First-principles data

1. Mn2BeAl (P4/mmm): DFT-r2SCAN theoretical band gap 0.00 eV
2. MnNb3S6 (P6322): DFT-r2SCAN theoretical band gap 0.00 eV [experiment: band gap = 0 eV (metallic, no gap)]
3. La₂Be₂TiO₇ (P-42₁m): DD-r2SCANH with spin-orbit coupling theoretical band gap 6.62 eV
4. Ba₃FeN₃ (P6₃/m): r2SCAN+rVV10 theoretical band gap 0.34 eV
5. CaAl₂Se₄ (I422): r2SCAN+rVV10 theoretical band gap 3.26 eV
6. TlB₂F₇ (Pa-3): r2SCAN0 theoretical band gap 8.60 eV
7. CsK₂Bi (P6₃mc): DFT-HSE06 theoretical band gap 0.46 eV
8. TaRhSn (P6₃mc): DFT-r2SCAN theoretical band gap 0.00 eV
9. Si2P3H5 (R3): DFT-HSE06 theoretical band gap 4.27 eV
10. LaTeBr (P4/nmm): r2SCAN+D4 theoretical band gap 0.87 eV
11. cesium dititanate (Cs₂Ti₂O₅) (C2/m): HSEsol theoretical band gap 5.26 eV
12. boric oxide-II: an optimally tuned hybrid theoretical band gap 12.68 eV [experiment: B2O3 (amorphous): optical gap = 7.2 eV]
13. LiFeAlF₆ (C2): r2SCAN+U theoretical band gap 3.48 eV
14. AuTeBr₇ (P1): rev-vdW-DF2 theoretical band gap 0.90 eV
15. YAlSiSe (P3m1): DFT-HSE06 theoretical band gap 0.67 eV
16. BaOs2Ir4P2 (I4/mmm), no spin: DFT-r2SCAN theoretical band gap 0.00 eV
17. chlorothiodithiazyl chloride (N₂S₃Cl₂) (P2₁): r2SCAN+D4 theoretical band gap 1.67 eV
18. Ba3In2S5Cl2 (Imm2): DFT-HSE06 theoretical band gap 2.56 eV
19. Pb₂CdO₂Cl₂ (C2/m): DFT-HSE06 theoretical band gap 3.59 eV
20. ordered K₀.₅Li₀.₅F (C2/c): DFT-HSE06 theoretical band gap 8.65 eV
21. TlPbBr₃ (Cmcm): DFT-HSE06 theoretical band gap 3.12 eV
22. Ruddlesden-Popper Sr₂HfO₄ (I4/mmm): DD-r2SCANH with spin-orbit coupling theoretical band gap 6.52 eV
23. Ac₂NCl₃ (Ibam): DFT-HSE06 theoretical band gap 4.27 eV
24. BaCdCl₄ (I4₁/a): r2SCAN+rVV10 theoretical band gap 4.66 eV
25. Li2SrSiO4 (I-42m): DFT-HSE06 theoretical band gap 6.94 eV
26. LaFeO₄ (I4₁/amd): DFT-PBE theoretical band gap 0.43 eV
27. Tl2TcI6 (Fm-3m): DFT-HSE06 theoretical band gap 1.46 eV
28. niobium monoarsenide (NbAs) (P-6m2): r2SCAN+rVV10 theoretical band gap 0.00 eV [experiment: NbAs (I41md): band gap = 0 eV (a metal, no gap)]
29. palladium(III) chloride (PdCl₃) (R-3): DFT-HSE06 theoretical band gap 1.64 eV
30. ScPd₂Ga₇ (I4/mmm), NM calculation: DFT-r2SCAN theoretical band gap 0.00 eV
31. Pd₅Sn₃ (C2/c): DFT-PBE theoretical band gap 0.00 eV
32. LiSrSb (Pnma): r2SCANh theoretical band gap 1.44 eV